Computed values

Formula  Space group  Case  Method  Remark  Calculated minimum direct band gap [eV]  experiment
chalcopyrite LiInTe2  I-42d  -  r2SCAN0  -  3.23  band gap = 1.46 eV (chalcopyrite)
δ-NaAsSe2  -  on the r2SCAN+rVV10 structure  LC-ωPBE  -  5.89  NaAsSe2 (Pc): band gap = 1.75 eV (powder, optical absorption edge)
T′-CuNd2O4  -  on the r2SCAN+U structure  B3LYP  4f levels left out  2.72  -
Na2ZnSn2S6  Fdd2  on the r2SCAN+rVV10 structure  G₀W₀@HSE06  -  3.65  band gap = 2.71 eV (orthorhombic)
perite (BiPbO2Cl)  -  on the r2SCAN structure  G₀W₀@HSE06  -  3.77  optical gap = 2.45 eV (at an unstated temperature, by diffuse reflectance, on a powder)
cesium mercury selenide Cs2HgSe2  Pbam  on the r2SCAN+rVV10 structure  HSE06  -  2.89  optical gap = 3.0 eV (at an unstated temperature, by diffuse reflectance, on a powder)
delafossite AgInO2  R-3m  -  BLYP  -  0.84  smallest direct gap = 3.0 eV (3-layer polytype, powder, diffuse reflectance)
hexagonal Na3Sb  P63/mmc  on the r2SCAN+rVV10 structure  DD-RSH-CAM with spin-orbit coupling  -  1.18  band gap = 1.1 eV (hexagonal, n-type photocathode)
In2Li2GeS6  Cc  on the r2SCAN structure  LC-ωPBE  -  8.08  optical gap = 3.45 eV (at an unstated temperature)
V4Ba2Te3O18  C2/c  -  HSE06+D3  -  4.30  -
Sr2Si5N8  Pmn21  -  rVV10  -  3.01  optical gap = 4.4 eV (approximate, reflection spectrum)
InBa2SbSe5  Cmc21  on the r2SCAN+rVV10 structure  G₀W₀@PBE  -  2.10  -
Pb5Ge3O11  P3  -  HSE06  -  3.73  band gap = 3.2 eV (single crystal, approximate)
manganese tungsten oxide MnWO4  P2/c  -  revPBE  -  1.65  -
Ga4Pb4GeS12  P-421c  on the r2SCAN structure  G₀W₀@PBE  -  3.37  band gap = 2.35 eV (tetragonal, approximate)
SmCsGeSe4  P212121  -  HSE06+D3  4f levels left out  2.61  band gap = 2.2 eV (orthorhombic)
HgSO4  Pmn21  -  r2SCAN  -  2.42  -
anglesite (PbSO4)  -  -  PBE  -  4.19  -
Dy2S3  Pnma  on the r2SCAN structure  DD-r2SCANH  4f levels left out  1.80  band gap = 1.77 eV (orthorhombic)
jeppeite (Ti6K2O13)  -  on the r2SCAN structure  HSE06  -  4.56  band gap = 3.5 eV (powder)
claudetite (As2O3)  P21/c  -  r2SCAN0  -  6.49  band gap = 4.0 eV (monoclinic)
Rb4GeP4Se12  Pca21  on the r2SCAN+rVV10 structure  HSE06 with spin-orbit coupling  -  2.20  -
SmScO3  Pnma  -  HSE06  4f levels left out  6.26  SmScO3 (Pnma): optical gap = 5.55 eV (from extrapolating the direct absorption edge, at an unstated temperature, by spectroscopic ellipsometry, on a film)
CdCs2Ge3S8  P212121  on the r2SCAN+rVV10 structure  HSE06 with spin-orbit coupling  -  3.41  band gap = 3.38 eV (orthorhombic)